formula	symmetry	case	theory	remark	result	expt.
monoclinic NiPS3	C2/m, #12	-	rev-vdW-DF2	doubtful	CBM effective mass 1.23 m₀	-
cubic Li3Pb	Fm-3m, #225	-	DFT (PBE)	-	volume per atom 18.8 A^3/atom	volume 18.69 Å³/atom (diffraction)
Fe8Co7Ni	P4/mmm	+2% biaxial strain in the (001) plane, other dimensions held	MACE-MPA-0 (machine-learned potential)	-	total energy per atom referenced to zero strain 12.90 meV/atom; average in-plane stress (σxx + σyy)/2 (tensile > 0) 8.515 GPa	-
orthorhombic GeLa3Ni5	Imma, #74	-	DFT (PBE)	-	largest on-site spin moment 0.000 μB	-
orthorhombic Al4As2PSb	Pmm2, #25	+1% biaxial strain in the (001) plane	r2SCAN meta-GGA	-	directional harmonic mean hole mass ⟨1/mh*⟩⁻¹ 0.367 m₀; total energy per atom referenced to zero strain 1.636 meV/atom; average in-plane stress (σxx + σyy)/2 (tensile > 0) 1.113 GPa	-
tetragonal Ba2LiO4Sb	P4/mmm, #123	-	DFT (PBEsol)	-	volume per atom 18.7 A^3/atom	-
wurtzite AsIn	P63mc, #186	+0.5% biaxial strain in the (0001) plane	DFT (PBEsol)	without LO-TO splitting	ω_max(Γ) 210 cm-1	AsIn (P63mc): highest zone-centre phonon 217.2 cm⁻¹ (nanostructure, 78 K, Raman scattering)
trigonal ordered AlAs0.75P0.25	P3m1, #156	-	DFT (PBEsol)	-	lowest optical-branch frequency at the BZ center (negative for an imaginary mode) 57.44 cm-1	-